DFT results

[r2SCAN+rVV10] Sc2AuNaO4 (P-3m1): formation energy = -2.81 eV/atom
[harmonic phonons (r2SCAN+U, with PBEsol+U's Born charges)] Li2NiTiO4 (P2/c): lowest optical phonon at Γ (negative if imaginary) by r2SCAN+U = 140 cm⁻¹, highest phonon at Γ without the LO shift by r2SCAN+U = 717 cm⁻¹, lowest phonon among the waves that double the cell (negative if imaginary) by r2SCAN+U = 92 cm⁻¹, most imaginary phonon (negative, or 0 if there is none) by r2SCAN+U = 0 cm⁻¹, top of the phonon spectrum by r2SCAN+U = 768 cm⁻¹, mean phonon frequency by r2SCAN+U = 379 cm⁻¹
[r2SCAN+rVV10] CeCl2F6 (I-42m): field gradient Vzz at Cl = 77.03 10²¹ V/m², asymmetry η of the gradient at Cl = 0.04, quadrupole resonance frequency of ³⁵Cl = 76.10 MHz, quadrupole coupling of ³⁵Cl = 152.17 MHz
[HSE06] AuAgO3 (Cc): calculated least direct gap = 1.91 eV, calculated band gap with spin-orbit coupling = 1.58 eV
[HSE06] AuMgAs (Cmcm): volume = 24.7 Å³/atom
[r²SCAN] NaCaAs (Pnma): density = 2.89 g/cm³, energy above competing phases = 34 meV/atom, cohesive energy = 3.03 eV/atom
[vdW-DF-cx] silicon disulfide (SiS2) (P2_1/c): volume = 22.6 Å³/atom [experiment: SiS2 (I-42d): volume = 21.34 Å³/atom (diffraction)]
[GW (G₀W₀@r2SCAN)] CdKAs3O6 (R3): calculated band gap = 5.19 eV
[r²SCAN] Nb2KO5 (I4_1/amd): density = 5.07 g/cm³, energy above competing phases = 39 meV/atom, cohesive energy = 6.23 eV/atom, states at Fermi level = 0.13 per eV per atom
[r2SCAN, averaged at 300 K] ilmenite-type zinc metagermanate (R-3): mean hole mass = 3.05 mₑ
[r²SCAN] HfLiRbTe3 (Pnma): static dielectric constant = 17.4
[PBEsol] Zn2Ni3Ca (P6/mmm): resistivity at 300 K = 10.8 μΩ cm
[HSE06] CeCaKSbO6 (R3): calculated band gap = 4.05 eV
[r²SCAN] Tc2MoGe (Fm-3m): phonon-limited resistivity at 300 K along the best direction in r2SCAN = 43.28 μΩ cm, ratio of the highest to the lowest resistivity by direction in r2SCAN = 1, phonon-limited resistivity at 77 K by Ziman's formula in r2SCAN = 7.30 μΩ cm, rise of the phonon-limited resistivity with temperature at 300 K in r2SCAN = 0.36 % per K, Drude lifetime of the electrons at 300 K in r2SCAN = 6.2 fs, plasma energy in r2SCAN = 4.28 eV
[r²SCAN] V2Hf (I4_1/amd), treated as non-magnetic: density = 9.59 g/cm³, cohesive energy = 5.17 eV/atom, states at Fermi level = 2.236 per eV per atom [experiment: V2Hf (Laves C15, Fd-3m): density = 9.3 g/cm³]
[r2SCAN+rVV10] chalcopyrite silver aluminum telluride: magnetic moment = 0.00 μB/atom